formula  space group  case  method  remark  result  lab value
VWGeSi3  Amm2  (010) surface, 6.8 Å film  DFT (PBEsol)  -  mean distance to the nearest neighbour 2.525 Å; distance between the film's outermost nuclei 4.971 Å; shortest distance between two atoms 2.469 Å  -
AsC2SeTi4  P-6m2  neutral selenium self-interstitial, 32-atom cell, from the pure elements  HSE06 hybrid DFT  doubtful: it includes the strain energy of another functional's geometry  defect formation energy 4.92 eV  -
Ti2VSi3  Amm2  -  TASK  -  density of states within about 0.2 eV of the Fermi level 0.495 states/eV per atom  -
Ag4Mg6Y  P-6m2  neutral magnesium vacancy (4-fold site), 33-atom cell, from the pure elements  DFT (PBEsol)  -  defect formation energy 1.10 eV  -
(110) Ag3AlAu4 surface  P4/mmm  8.4 Å film  optB88-vdW  -  density of states within about 0.2 eV of the Fermi level 0.285 states/eV per atom  -
Ag2AuPt  R-3m  -  DFT (PBEsol)  -  energy of formation -0.04 eV per atom  -
(001) Co4Ge6Sr surface  I-42m  4.3 Å film  DFT (PBEsol)  -  density of states within about 0.2 eV of the Fermi level 1.057 states/eV per atom  -
BC3Ga4Zr8  R-3m  -  DFT (PBEsol)  -  elastic constant C33 191.0 GPa; elastic constant C44 58.24 GPa; highest zone-centre vibration of the computed cell 621.4 cm⁻¹; energy of mixing from Zr2GaC and Zr2GaB in the R-3m structure 0.572 meV/atom; Poisson's ratio (Hill average) 0.279; longitudinal speed of sound in a polycrystal 5.713 km/s  -
Hf5Si3  P63/mcm  titanium substitutional on silicon, 1 in 12  optB88-vdW  -  density of states within about 0.4 eV of the Fermi level 0.583 states/eV per atom  -
(010) Al2InIr2NiTi3 surface  Amm2  6.2 Å film  r2SCAN+rVV10  -  density of states within about 0.2 eV of the Fermi level 1.012 states/eV per atom  -
(100) ordered Ba0.5Sr0.5MgBi2 surface  I4mm  9.3 Å film  MACE-MPA-0 (machine-learned potential)  -  surface energy 0.48 J/m²  -
Rh3Ta  R-3m  -  DFT (PBEsol)  -  lattice constant a 5.439 Å; lattice constant c 6.663 Å; density 14.29 g/cm³; mean distance to the nearest neighbour 2.719 Å; mean distance from Ta to its 12 nearest neighbours 2.720 Å  -
As3Ca3Mg6PSb2  P31m  -  r2SCAN meta-GGA  -  volume 24.7 Å³ per atom  -
(010) Al2AsInSb2 surface  Imm2  19.4 Å film  WC  -  computed band gap 0.65 eV  -
MgZrPd2  P4/mmm  (110) surface, 9.1 Å film  DFT (PBEsol)  -  density of states within about 0.2 eV of the Fermi level 0.631 states/eV per atom  -
MoTa2Ti6  P-3  -  EAM (force field)  doubtful; without LO-TO splitting  top optical phonon 283 cm⁻¹  -
CdCl4K2  C2/m  -  optB88-vdW  doubtful  hole mass (harmonic mean over directions) 1.648 m_e  -
Nb6WZn  I4/mmm  neutral tungsten vacancy, 32-atom cell  MS-PBEl  -  density of states within about 0.4 eV of the Fermi level 1.022 states/eV per atom  -
(100) Cl4Cs2Mg surface  I4/mmm  10.1 Å film  MS-PBEl  -  ionization potential 5.64 eV  -
CoGe4Pt2  C2/m  -  r2SCAN meta-GGA  -  density of states within about 0.2 eV of the Fermi level 0.318 states/eV per atom  -
Al2GeO5  Cmcm  (001) surface, 9.4 Å film  WC  -  electron affinity 4.04 eV  -
Fe3Ge  Pm-3m  -  MS-B86bl  -  density of states within about 0.4 eV of the Fermi level 0.602 states/eV per atom; spin polarisation near the Fermi level -7.44 %; largest spin moment on one atom 2.472 μB  ordered moment 2.2 μB (for Fe, by magnetisation measurements)
(11-20) AlCuMg2 surface  P63/mmc  10.9 Å film  DFT (PBEsol)  -  surface energy 1.01 J/m²  -
(10-10) Al2Ir3Mn surface  P-3m1  14.7 Å film  r2SCAN meta-GGA  -  density of states within about 0.2 eV of the Fermi level 0.342 states/eV per atom; spin polarisation near the Fermi level 35.90 %; largest spin moment on one atom 3.788 μB  -
iron trigallide (FeGa3)  P42/mnm  mercury substitutional on gallium (3-fold site), 1 in 24  r2SCAN meta-GGA  doubtful  substitution energy 1.24 eV  -
(010) ordered In0.5Al0.5Sb surface  Cm  8.4 Å film  DFT (PBEsol)  doubtful  density of states within about 0.2 eV of the Fermi level 0.360 states/eV per atom  -
AgBr6Fr2Lu  Fm-3m  neutral hydrogen interstitial, 30-atom cell  HSE06 hybrid DFT  -  computed widest gap near the Fermi level 3.587 eV; computed gap between filled and empty levels 3.587 eV; net spin moment of the cell 1 μB; largest spin moment on one atom 0.814 μB  -
Ir3Mo2PtW2  Pmm2  neutral iridium vacancy (site 3 of 3), 32-atom cell, from the pure elements  HSE06 hybrid DFT  doubtful: it includes the strain energy of another functional's geometry  defect formation energy 4.19 eV  -
AlMn2Si  P4/mmm  -  DFT (PBEsol)  -  longitudinal speed of sound in a polycrystal 7.127 km/s; transverse speed of sound in a polycrystal 3.639 km/s; elastic Debye temperature 537.4 K  -
Pb2CdTe3  P-3m1  -  r2SCAN meta-GGA  -  volume 32.5 Å³ per atom  -
BaAu2AgGa  I-4m2  -  r2SCAN meta-GGA  -  volume 23.9 Å³ per atom  -
Pb4SSe3  Cmmm  I substituting for Se (site 1 of 2), 1 in 12  HSE06 hybrid DFT  doubtful: the k-mesh, or the interpolation on it, may be too coarse  computed widest gap near the Fermi level 0.816 eV  -